VRhO$_4$ [Pnc2] was studied in r²SCAN shifted to the HSE06 gap, where its long-wavelength limit of the optical refractive index n$_∞$ equals 3.28, its ε$_∞$ equals 10.7, its refractive index at a wavelength of 589 nm equals 4.04, its zero-frequency electronic birefringence Δn(0) equals 0.480, its birefringence at 589 nm equals 1.041 and its direct absorption edge (α = 1 μm⁻¹) equals 1.74 eV.
Within r²SCAN shifted to the HSE06 gap with spin–orbit coupling, AlGaZnTe$_4$ [I-4] is found to have a long-wavelength limit of the optical refractive index n$_∞$ of 2.83, an ε$_∞$ of 8.02, a refractive index at a wavelength of 589 nm of 3.22, a zero-frequency electronic birefringence Δn(0) of 0.007, a birefringence at 589 nm of 0.019 and a direct absorption edge (α = 1 μm⁻¹) of 2.35 eV.
Np3LiRb2S8 [P1] was studied in r²SCAN+rVV10 shifted to the HSE06 gap, where its long-wavelength limit of the optical refractive index n$_∞$ equals 2.36, its ε$_∞$ equals 5.58, its refractive index at a wavelength of 589 nm equals 2.34, its zero-frequency electronic birefringence Δn(0) equals 0.451, its birefringence at 589 nm equals 0.785 and its direct absorption edge (α = 1 μm⁻¹) equals 1.54 eV.
Within r²SCAN+U shifted to the HSE06 gap, MnCoMgF$_6$ [P-31c] is found to have a long-wavelength limit of the optical refractive index n$_∞$ of 1.48, an ε$_∞$ of 2.18, a refractive index at a wavelength of 589 nm of 1.49, a zero-frequency electronic birefringence Δn(0) of 0.020, a birefringence at 589 nm of 0.021 and a reciprocal dispersive power of 77.
orthorhombic FeLuO$_3$ was studied in r²SCAN+U shifted to the HSE06 gap, where its long-wavelength limit of the optical refractive index n$_∞$ equals 2.20, its ε$_∞$ equals 4.85, its refractive index at a wavelength of 589 nm equals 2.28, its zero-frequency electronic birefringence Δn(0) equals 0.053, its birefringence at 589 nm equals 0.062 and its reciprocal dispersive power equals 19.
Cs$_6$BrCl$_5$ [C2/m] was studied in r²SCAN+rVV10 shifted to the HSE06 gap, where its long-wavelength limit of the optical refractive index n$_∞$ equals 1.59, its ε$_∞$ equals 2.52, its refractive index at a wavelength of 589 nm equals 1.61, its zero-frequency electronic birefringence Δn(0) equals 0.000, its birefringence at 589 nm equals 0.000 and its reciprocal dispersive power equals 46.
Within r²SCAN shifted to the HSE06 gap, PdNa$_4$P$_2$S$_8$ [P-1] is found to have a long-wavelength limit of the optical refractive index n$_∞$ of 2.14, an ε$_∞$ of 4.59, a refractive index at a wavelength of 589 nm of 2.25, a zero-frequency electronic birefringence Δn(0) of 0.262, a birefringence at 589 nm of 0.346 and a reciprocal dispersive power of 13.
SbO$_5$As [P2$_1$2$_1$2$_1$] was studied in r²SCAN shifted to the HSE06 gap, where its long-wavelength limit of the optical refractive index n$_∞$ equals 1.75, its ε$_∞$ equals 3.06, its refractive index at a wavelength of 589 nm equals 1.77, its zero-frequency electronic birefringence Δn(0) equals 0.021, its birefringence at 589 nm equals 0.022 and its reciprocal dispersive power equals 40.
Within r²SCAN+U shifted to the HSE06 gap, ZrMnSr$_2$O$_6$ [Fm-3m] is found to have a long-wavelength limit of the optical refractive index n$_∞$ of 2.17, an ε$_∞$ of 4.73, a refractive index at a wavelength of 589 nm of 2.25, a reciprocal dispersive power of 20, a direct absorption edge (α = 1 μm⁻¹) of 3.88 eV and a calculated absorption threshold measured from the band-gap energy of 0.51 eV.
Within r²SCAN+rVV10 shifted to the HSE06 gap, C14H10N2O2 [P-1] is found to have a long-wavelength limit of the optical refractive index n$_∞$ of 2.00, an ε$_∞$ of 4.01, a refractive index at a wavelength of 589 nm of 2.30, a zero-frequency electronic birefringence Δn(0) of 0.918, a birefringence at 589 nm of 1.477 and a direct absorption edge (α = 1 μm⁻¹) of 2.48 eV.
MgBaSiO$_4$ [P6$_3$] was studied in r²SCAN shifted to the HSE06 gap, where its long-wavelength limit of the optical refractive index n$_∞$ equals 1.65, its ε$_∞$ equals 2.72, its refractive index at a wavelength of 589 nm equals 1.67, its zero-frequency electronic birefringence Δn(0) equals 0.001, its birefringence at 589 nm equals 0.001 and its reciprocal dispersive power equals 59.
IrBaNaF$_6$ [P312] was studied in r²SCAN shifted to the HSE06 gap, where its long-wavelength limit of the optical refractive index n$_∞$ equals 1.51, its ε$_∞$ equals 2.27, its refractive index at a wavelength of 589 nm equals 1.52, its zero-frequency electronic birefringence Δn(0) equals 0.005, its birefringence at 589 nm equals 0.005 and its reciprocal dispersive power equals 69.
Within r²SCAN+rVV10 shifted to the HSE06 gap, C18H16BrNO2 [P-1] is found to have a long-wavelength limit of the optical refractive index n$_∞$ of 1.84, an ε$_∞$ of 3.38, a refractive index at a wavelength of 589 nm of 1.91, a zero-frequency electronic birefringence Δn(0) of 0.327, a birefringence at 589 nm of 0.391 and a reciprocal dispersive power of 16.
Within r²SCAN+rVV10 shifted to the HSE06 gap, CH$_4$Co$_2$O$_7$P$_2$ [C2/c] is found to have a long-wavelength limit of the optical refractive index n$_∞$ of 1.64, an ε$_∞$ of 2.69, a refractive index at a wavelength of 589 nm of 1.65, a zero-frequency electronic birefringence Δn(0) of 0.009, a birefringence at 589 nm of 0.011 and a reciprocal dispersive power of 64.
dolerophanite (Cu$_2$O$_5$S) was studied in r²SCAN shifted to the HSE06 gap, where its long-wavelength limit of the optical refractive index n$_∞$ equals 1.86, its ε$_∞$ equals 3.44, its refractive index at a wavelength of 589 nm equals 1.92, its zero-frequency electronic birefringence Δn(0) equals 0.127, its birefringence at 589 nm equals 0.144 and its reciprocal dispersive power equals 15. In the lab, it shows a refractive index of 1.88 (at 589 nm, greatest principal value).
LiTl2AsBr6 [R-3] was studied in r²SCAN+rVV10 shifted to the HSE06 gap, where its long-wavelength limit of the optical refractive index n$_∞$ equals 2.32, its ε$_∞$ equals 5.40, its refractive index at a wavelength of 589 nm equals 2.48, its zero-frequency electronic birefringence Δn(0) equals 0.016, its birefringence at 589 nm equals 0.008 and its reciprocal dispersive power equals 11.
W$_3$RuTl$_2$O$_{12}$ [C2/m] was studied in r²SCAN shifted to the HSE06 gap, where its long-wavelength limit of the optical refractive index n$_∞$ equals 2.47, its ε$_∞$ equals 6.08, its refractive index at a wavelength of 589 nm equals 2.60, its zero-frequency electronic birefringence Δn(0) equals 0.245, its birefringence at 589 nm equals 0.332 and its direct absorption edge (α = 1 μm⁻¹) equals 1.62 eV.
Within r²SCAN+rVV10 shifted to the HSE06 gap, PbCl2-type BaBr$_2$ is found to have a long-wavelength limit of the optical refractive index n$_∞$ of 1.88, an ε$_∞$ of 3.52, a refractive index at a wavelength of 589 nm of 1.91, a zero-frequency electronic birefringence Δn(0) of 0.013, a birefringence at 589 nm of 0.014 and a reciprocal dispersive power of 34. When it is measured, the refractive index is 1.75 (at 589 nm, 298 K).
C$_6$H$_2$KN$_3$O$_7$ [P2$_1$/m] was studied in r²SCAN+rVV10 shifted to the HSE06 gap, where its long-wavelength limit of the optical refractive index n$_∞$ equals 1.98, its ε$_∞$ equals 3.92, its refractive index at a wavelength of 589 nm equals 2.20, its zero-frequency electronic birefringence Δn(0) equals 0.819, its birefringence at 589 nm equals 1.118 and its direct absorption edge (α = 1 μm⁻¹) equals 2.67 eV.
Within r²SCAN shifted to the HSE06 gap, NaSi$_2$N$_3$ [Cmc2$_1$] is found to have a long-wavelength limit of the optical refractive index n$_∞$ of 1.93, an ε$_∞$ of 3.72, a refractive index at a wavelength of 589 nm of 1.96, a zero-frequency electronic birefringence Δn(0) of 0.052, a birefringence at 589 nm of 0.058 and a reciprocal dispersive power of 48.
Within r²SCAN+rVV10 shifted to the HSE06 gap, C$_7$H$_7$BN$_2$O [P2$_1$/c] is found to have a long-wavelength limit of the optical refractive index n$_∞$ of 1.87, an ε$_∞$ of 3.49, a refractive index at a wavelength of 589 nm of 1.95, a zero-frequency electronic birefringence Δn(0) of 0.336, a birefringence at 589 nm of 0.393 and a reciprocal dispersive power of 14.
Rb3Co(NO3)Cl4 [Pnma] was studied in r²SCAN+U shifted to the HSE06 gap, where its long-wavelength limit of the optical refractive index n$_∞$ equals 1.58, its ε$_∞$ equals 2.51, its refractive index at a wavelength of 589 nm equals 1.60, its zero-frequency electronic birefringence Δn(0) equals 0.062, its birefringence at 589 nm equals 0.067 and its reciprocal dispersive power equals 46.
Within r²SCAN shifted to the HSE06 gap, Ba4ZrTi3O12 [I4mm] is found to have a long-wavelength limit of the optical refractive index n$_∞$ of 2.19, an ε$_∞$ of 4.79, a refractive index at a wavelength of 589 nm of 2.26, a zero-frequency electronic birefringence Δn(0) of 0.028, a birefringence at 589 nm of 0.041 and a reciprocal dispersive power of 23.
Within r²SCAN+U shifted to the HSE06 gap, Mn2V2O7 [P21/c] is found to have a long-wavelength limit of the optical refractive index n$_∞$ of 2.24, an ε$_∞$ of 5.04, a refractive index at a wavelength of 589 nm of 2.44, a zero-frequency electronic birefringence Δn(0) of 0.103, a birefringence at 589 nm of 0.126 and a direct absorption edge (α = 1 μm⁻¹) of 2.72 eV.